r2SCAN+rVV10 run on AuCoF6 (P-1), sheet, 1 layer finished: electron affinity (EA) = 7.28 eV
SCAN run on scheelite-type BaMoO4 (I41/a) finished: calculated maximum gap around the Fermi energy = 4.607 eV, calculated energy gap between occupied and unoccupied states = 4.607 eV; vs measured: optical gap = 4.43 eV (at an unstated temperature, by optical absorption, on a single crystal)
HSE06 run on Zr3Se2 (zirconium selenide) (I4/mmm, No. 139), (100) surface, 5.5 Å thick finished: calculated energy gap = 0.00 eV
r²SCAN run on Ni-Cu-In compound Ni2CuIn (I-4m2, No. 119), (100) surface, 7.5 Å thick finished: surface formation energy = 1.67 J/m²
optPBE-vdW run on Y-Pd-Cu-Al compound Y2PdCuAl4 (Amm2, No. 38) finished: density of states N(E) averaged over approximately E_F ± 0.2 eV = 0.313 states/eV per atom
HSE06 run on Au-Cu compound Au3Cu (Pm-3m, No. 221), Hf incorporated on the Au sublattice, 1 out of 24 finished: density of states N(E) averaged over approximately E_F ± 0.4 eV = 0.280 states/eV per atom
TM run on CaPtP (calcium platinum phosphide) (Pmc21, No. 26), (110) surface, 11.5 Å thick finished: electron affinity (EA) = 3.50 eV
PET-OMat-S (machine-learned potential) run on Ga4Al3As7 (gallium aluminum arsenide) (R3, No. 146), neutral Al-on-Ga antisite (site 2 of 2), supercell size: 42 atoms, reference: pure elements finished: ΔE_f = -0.30 eV
v2-sregTM run on ScPt6Zn (P4/mmm) finished: density of states N(E) averaged over approximately E_F ± 0.4 eV = 0.685 states/eV per atom
PBEsol+DMFT run on W-Co compound WCo5 (P-62m, No. 189), (10-10) surface, 3.8 Å thick finished: largest lasting magnetic moment of any d shell in the paramagnetic regime = 0.894 μB, max. instantaneous d moment = 1.621 μB, quasiparticle mass renormalization = 2.546
EAM (force field) run on Co-Ag compound Co5Ag3 (Cmmm, No. 65) finished: Hill-averaged shear modulus G_H = 50.71 GPa, Hill-averaged Young's modulus = 137.5 GPa, maximum zone-centre phonon frequency ω_max of the modelled cell = 248.5 cm⁻¹, VRH Poisson's ratio = 0.355, longitudinal sound velocity v_l (polycrystalline) = 4.897 km s⁻¹, shear sound speed (polycrystalline) = 2.319 km s⁻¹
BLYP run on YbCuAs2 (ytterbium copper arsenide) (P4/nmm, No. 129), (100) surface, 9.7 Å thick (remark: doubtful: it includes the strain energy of another functional's geometry) finished: surface formation energy = 0.77 J/m²
LDA run on CdPtSi (cadmium platinum silicide) (Pnma, No. 62) finished: density of states N(E) averaged over approximately E_F ± 0.4 eV = 0.324 states/eV per atom
HISS run on CaIrB (C2/m), (100) surface, 10.5 Å film finished: workfunction = 4.08 eV
AM05 run on Lu-Li-Ag compound LuLi2Ag3 (P-3m1, No. 164) (remark: doubtful: it includes the strain energy of another functional's geometry) finished: formation energy referenced to the C2/m phases of LuAg5 and LuLi5 = -129.4 meV/atom
GAM run on Pd-Au-Zn compound Pd3AuZn4 (P4/mmm, No. 123), Hg incorporated on the Au sublattice, 1 out of 4 (remark: doubtful: it includes the strain energy of another functional's geometry) finished: energy of substitution = 0.97 eV